First-principles data

DFT-r2SCAN predicts that Al9Cr2Ca [P6/mmm] has a formation energy of -0.1 eV per atom.

DFT-r2SCAN gives AlAg2Sc2 [Cmmm] a formation energy of -0.3 eV per atom.

r2SCAN+rVV10 predicts that TiPu3Tl3S8 [R-3m] has a formation energy of -1.5 eV per atom.

r2SCAN+rVV10 gives C13H18N4S [P-1] a formation energy of 0.0 eV per atom.

DFT-r2SCAN predicts that Ag2Au4Ga [Cmmm] has a formation energy of -0.1 eV per atom.

DFT-r2SCAN predicts that InCo6La12 [Im-3] has a formation energy of -0.1 eV per atom.

r2SCAN+rVV10 gives Cu3Te4 [C2/m] a formation energy of 0.0 eV per atom.

r2SCAN+rVV10 gives IrLa3NSe [P21/m] a formation energy of -1.4 eV per atom.

r2SCAN+U gives Mn7NaO12 [Im-3] a formation energy of -2.0 eV per atom.

r2SCAN+rVV10 predicts that UPdCl6 [C2/m] has a formation energy of -1.6 eV per atom.

DFT-r2SCAN gives Au2AgPt [P4/mmm] a formation energy of 0.0 eV per atom.

DFT-r2SCAN predicts that K3SeF7 [P4/mbm] has a formation energy of -2.5 eV per atom.

r2SCAN+U+rVV10 gives MnSrBr4 [Cccm] a formation energy of -1.8 eV per atom.

DFT-r2SCAN gives Tm6Zn23 [Fm-3m] a formation energy of -0.4 eV per atom.

DFT-r2SCAN predicts that AlPt2MgLi4 [P-4m2] has a formation energy of -0.6 eV per atom.

DFT-r2SCAN predicts that Ag3Sb [Pmmn] has a formation energy of 0.0 eV per atom. As measured, Ag3Sb (Pmmn) has a formation enthalpy of 1.13 kJ/mol, or 0.002928 eV/atom (powder, EMF of galvanic cells).

DFT-r2SCAN predicts that Sc3Nb [I4/mmm] has a formation energy of 0.1 eV per atom.

r2SCAN+rVV10 predicts that Ga2TeSeS [Cc] has a formation energy of -0.6 eV per atom.

DFT-r2SCAN predicts that Pt6Mg5Y [P2/m] has a formation energy of -0.9 eV per atom.

DFT-r2SCAN predicts that AuSrBa [Pbca] has a formation energy of -0.6 eV per atom.

r2SCAN+rVV10 gives Ba5GeO4Br6 [C2/c] a formation energy of -2.7 eV per atom.

r2SCAN+rVV10 gives UCuCsS4 [P21/m] a formation energy of -1.2 eV per atom.

DFT-r2SCAN gives K3HS2O8 [C2/c] a formation energy of -1.9 eV per atom.

r2SCAN+rVV10 predicts that InTl5I6 [C2/m] has a formation energy of -0.7 eV per atom.